Calculated properties

We ran GGA-PBEsol on YNbO4 [P-4m2] (P = 4 GPa) and found that its unit-cell edge length a is 3.536 Å, its cell length c is 5.292 Å, its theoretical density is 6.168 g cm⁻³, its average distance from each atom to its closest neighbor is 2.085 Å, its shortest Y–neighbor distance in the first coordination shell is 2.158 Å and its largest Y–ligand distance in the first coordination shell is 2.158 Å. Experiment gives YNbO4 (C2/c) at ambient pressure a density of 5.52 g/cm³.
We ran GGA-PBEsol on WReO6 [P4/mmm] (P = 3 GPa) and found that its unit-cell edge length a is 3.772 Å, its cell length c is 7.548 Å, its theoretical density is 7.205 g cm⁻³, its average distance from each atom to its closest neighbor is 1.879 Å and its mean bond length between the Re site and its 6 nearest neighbours is 1.880 Å.
When YbMn2Sb2 [P-3m1] (biaxially strained by -3% in the (0001) plane) is calculated with GGA-PBEsol, the unit-cell edge length a is 4.216 Å, the cell length c is 7.475 Å, the theoretical density is 7.596 g cm⁻³, the average distance from each atom to its closest neighbor is 2.684 Å, the shortest Mn–neighbor distance in the first coordination shell is 2.582 Å and the largest Mn–ligand distance in the first coordination shell is 2.864 Å. As measured, unstrained YbMn2Sb2 (P-3m1) has a = 4.522, c = 7.439 Å (diffraction).
When LuLaRu6Ge4 [P6/mmm] (P = 3 GPa) is calculated with GGA-PBEsol, the unit-cell edge length a is 5.514 Å, the cell length c is 7.517 Å, the theoretical density is 10.16 g cm⁻³, the average distance from each atom to its closest neighbor is 2.577 Å and the mean bond length between the Ge site and its 6 nearest neighbours is 2.463 Å.
When Ca2FeMoSb4 [P-4m2] (P = 6 GPa) is calculated with GGA-PBE, the unit-cell edge length a is 4.160 Å, the cell length c is 10.36 Å, the theoretical density is 6.662 g cm⁻³ and the average distance from each atom to its closest neighbor is 2.857 Å.
We ran rev-vdW-DF2 on AlB2N3 [Amm2] (P = 3 GPa) and found that its unit-cell edge length a is 5.954 Å, its length of lattice vector b is 2.666 Å, its cell length c is 14.36 Å, its theoretical density is 2.641 g cm⁻³, its average distance from each atom to its closest neighbor is 1.492 Å and its shortest Al–neighbor distance in the first coordination shell is 1.722 Å.
We ran r²SCAN on ordered Mg0.75Zn0.25Te [Cmmm] (under uniaxial strain of +3% in the [001] direction) and found that its unit-cell edge length a is 8.431 Å, its length of lattice vector b is 11.58 Å, its cell length c is 4.335 Å, its theoretical density is 5.090 g cm⁻³, its average distance from each atom to its closest neighbor is 2.813 Å and its shortest Te–neighbor distance in the first coordination shell is 2.657 Å.
We ran GGA-PBEsol on olivine LiMnPO4 (remark: not the ground state) and found that its unit-cell edge length a is 10.39 Å, its length of lattice vector b is 6.078 Å, its cell length c is 4.719 Å, its theoretical density is 3.497 g cm⁻³, its average distance from each atom to its closest neighbor is 1.708 Å and its minimum pair distance r_min around Mn sites is 2.107 Å. When it is measured, a = 10.46, b = 6.1, c = 4.744 Å (diffraction, on the paper's own axes) and the density is 3.34 g/cm³ (lithiophilite, printed as specific gravity).
We ran PBE+D3(BJ) on ordered RuCl2.5Br0.5 [Amm2] (biaxially strained by -3% in the (001) plane) and found that its unit-cell edge length a is 5.485 Å, its length of lattice vector b is 10.21 Å, its cell length c is 6.325 Å, its theoretical density is 4.305 g cm⁻³, its average distance from each atom to its closest neighbor is 2.363 Å and its shortest Br–neighbor distance in the first coordination shell is 2.481 Å.
We ran GGA-PBEsol on NiCdGa4Bi4 [C222] and found that its unit-cell edge length a is 6.512 Å, its length of lattice vector b is 11.65 Å, its cell length c is 6.312 Å, its theoretical density is 8.916 g cm⁻³, its average distance from each atom to its closest neighbor is 2.704 Å and its shortest Ni–neighbor distance in the first coordination shell is 2.626 Å.
When Ni2Ge [P63/mmc] (P = 20 GPa) is calculated with r²SCAN, the unit-cell edge length a is 3.884 Å, the cell length c is 4.864 Å, the theoretical density is 9.928 g cm⁻³, the average distance from each atom to its closest neighbor is 2.306 Å, the shortest Ni–neighbor distance in the first coordination shell is 2.243 Å and the largest Ni–ligand distance in the first coordination shell is 2.551 Å. In the lab, Ni2Ge (NiAs type, P63/mmc) at ambient pressure shows a = 3.95, c = 5.04 Å (composition may deviate from nominal).
We ran GGA-PBE on PdNi7Ge7Si [Pm] (biaxially strained by +0.8% in the (001) plane) and found that its unit-cell edge length a is 5.426 Å, its length of lattice vector b is 3.536 Å, its cell length c is 11.70 Å, its theoretical density is 7.798 g cm⁻³, its average distance from each atom to its closest neighbor is 2.369 Å and its shortest Ni–neighbor distance in the first coordination shell is 2.296 Å.
When NaYBi6 [P4/mmm] (biaxially strained by -3% in the (001) plane) is calculated with GGA-PBEsol, the unit-cell edge length a is 4.681 Å, the cell length c is 10.38 Å, the theoretical density is 9.973 g cm⁻³, the average distance from each atom to its closest neighbor is 3.310 Å, the shortest Y–neighbor distance in the first coordination shell is 3.310 Å and the largest Y–ligand distance in the first coordination shell is 3.485 Å.
We ran GGA-PBEsol on ordered Sn0.25Ge0.25Si0.5O2 [Imm2] (biaxially strained by -1% in the (001) plane) and found that its unit-cell edge length a is 6.101 Å, its length of lattice vector b is 6.252 Å, its cell length c is 5.792 Å, its theoretical density is 5.644 g cm⁻³, its average distance from each atom to its closest neighbor is 1.804 Å and its shortest O–neighbor distance in the first coordination shell is 1.756 Å.
We ran r²SCAN on ordered GeS0.5Se1.5 [C2] (biaxially strained by -1.2% in the (001) plane) and found that its unit-cell edge length a is 8.219 Å, its length of lattice vector b is 9.296 Å, its cell length c is 8.427 Å, its theoretical density is 4.274 g cm⁻³, its average distance from each atom to its closest neighbor is 2.311 Å and its shortest Se–neighbor distance in the first coordination shell is 2.362 Å.
When ordered Si2.5Ge0.5C2 [Imm2] is calculated with r²SCAN, the unit-cell edge length a is 3.156 Å, the length of lattice vector b is 16.43 Å, the cell length c is 4.596 Å, the theoretical density is 3.638 g cm⁻³, the average distance from each atom to its closest neighbor is 1.943 Å and the shortest Si–neighbor distance in the first coordination shell is 1.890 Å.
We ran GGA-PBEsol on ScZnInO4 [R3m] (biaxially strained by +1% in the (0001) plane) and found that its unit-cell edge length a is 3.435 Å, its cell length c is 26.20 Å, its theoretical density is 5.383 g cm⁻³, its average distance from each atom to its closest neighbor is 2.037 Å, its shortest Zn–neighbor distance in the first coordination shell is 1.970 Å and its largest Zn–ligand distance in the first coordination shell is 2.047 Å.
When MgTiO3 [P4mm] (P = 2.5 GPa) is calculated with r²SCAN, the unit-cell edge length a is 3.679 Å, the cell length c is 4.425 Å, the theoretical density is 3.332 g cm⁻³, the average distance from each atom to its closest neighbor is 1.874 Å, the shortest Mg–neighbor distance in the first coordination shell is 2.046 Å and the largest Mg–ligand distance in the first coordination shell is 2.046 Å. Experimentally, MgTiO3 (hexagonal, R-3) at ambient pressure has a density of 3.85 g/cm³ (298 K).
We ran GGA-PBEsol on MgF2 [Pa-3] and found that its unit-cell edge length a is 4.940 Å, its theoretical density is 3.432 g cm⁻³, its average distance from each atom to its closest neighbor is 2.018 Å, its shortest Mg–neighbor distance in the first coordination shell is 2.018 Å and its largest Mg–ligand distance in the first coordination shell is 2.018 Å. Measurements on MgF2 (P42/mnm) find a density of 3.18 g/cm³ (Irtran-1).
We ran r²SCAN on ordered Ba0.5Sr0.5ZrO3 [P4/mmm] and found that its unit-cell edge length a is 4.176 Å, its cell length c is 8.351 Å, its theoretical density is 5.739 g cm⁻³ and its average distance from each atom to its closest neighbor is 2.251 Å.
We ran GGA-PBEsol on elpasolite Cs2LiYCl6 and found that its unit-cell edge length a is 10.35 Å, its theoretical density is 3.439 g cm⁻³ and its average distance from each atom to its closest neighbor is 2.790 Å. Experimentally, it has a = 10.479 Å (elpasolite (cubic K2NaAlF6 type), powder X-ray diffraction) and a density of 3.31 g/cm³.
When K2BiSbF12 [Cmmm] (under uniaxial strain of -1.5% in the [100] direction) is calculated with GGA-PBEsol, the unit-cell edge length a is 7.362 Å, the cell length c is 9.950 Å, the theoretical density is 3.753 g cm⁻³ and the average distance from each atom to its closest neighbor is 2.040 Å.
When a 2D form of CrCl3 is calculated with GGA-PBEsol, the unit-cell edge length a is 5.924 Å, the average distance from each atom to its closest neighbor is 2.323 Å, the distance between the outermost atomic planes is 2.642 Å, the shortest Cl–neighbor distance in the first coordination shell is 2.323 Å and the largest Cl–ligand distance in the first coordination shell is 2.323 Å.
We ran GGA-PBE on ScPb2NbO6 [Amm2] and found that its unit-cell edge length a is 8.110 Å, its length of lattice vector b is 5.889 Å, its cell length c is 6.023 Å, its theoretical density is 7.484 g cm⁻³, its average distance from each atom to its closest neighbor is 2.043 Å and its shortest Sc–neighbor distance in the first coordination shell is 2.035 Å.